Compound, Space group, Case, experiment, Functional, Remark, Result
ScRh2CoB, P4/mmm, -, -, mBEEF, -, magnetic moment 0.20 μB per atom
Pb2CdSnTe4, Cmmm, -, -, DFT-r2SCAN, -, lattice constant a 9.020 Å; lattice constant b 12.78 Å; lattice constant c 4.530 Å; density 7.355 g/cm³; mean distance to the nearest neighbour 3.165 Å
FeCoSi, Pnma, at 7.5 GPa, -, DFT-r2SCAN, -, magnetic moment 1.06 μB per atom
In3AlP2As2, Cmm2, -, -, DFT-HSE06, -, volume 25.5 Å³ per atom
ScGe3, Cmcm, -, -, DFT-r2SCAN, -, formation energy -0.39 eV per atom
Zr2MnZn, P4/mmm, -, -, PET-OMat-S (machine-learned potential), -, bulk modulus 127 GPa
SrCu2O2, I41/amd, -1% isotropic strain within the (100) plane, -, DFT-PBEsol, -, volume 14.2 Å³ per atom
NbCu2CoAl2, Pmma, under uniaxial strain of -1% in the [010] direction, -, DFT (LDA), -, volume 12.5 Å³ per atom
Mn2CrSnS6, R3, -, -, DFT-PBEsol, -, calculated band gap 0.00 eV
monoclinic ZrO2, P21/c, +4.5% shear strain between [010] and [100], -, DFT (LDA), "doubtful: the k-points may have missed a band edge, or a crossing of bands", electron effective mass 1.87 electron masses
CaAu2SiSe4, I222, -, -, DFT-r2SCAN, -, electron effective mass 0.27 electron masses
Y2PdMn3Ga4, P-4m2, -, -, DFT-r2SCAN, -, lattice constant a 4.194 Å; lattice constant c 10.59 Å; density 6.492 g/cm³; mean distance to the nearest neighbour 2.632 Å
hawleyite (CdS), -, under uniaxial strain of +1% in the [110] direction, unstrained CdS (P63mc): hole mass 0.8 m_e (300 K), optB88-vdW, -, "hole mass (harmonic mean over directions) 0.274 m_e; energy relative to the unstrained cell 0.353 meV/atom; uniaxial stress, positive in tension 0.431 GPa"
kotulskite (PdTe), P63/mmc, -, "band gap 0 eV (a metal, no gap)", rVV10, -, calculated band gap 0.00 eV
Fe2Co4AlGe, P4/nmm, -, -, DFT-PBEsol, -, volume 11.2 Å³ per atom
MnFe4Co4Ni, P4mm, -, -, SevenNet-l3i5 (machine-learned potential), -, formation energy -0.09 eV per atom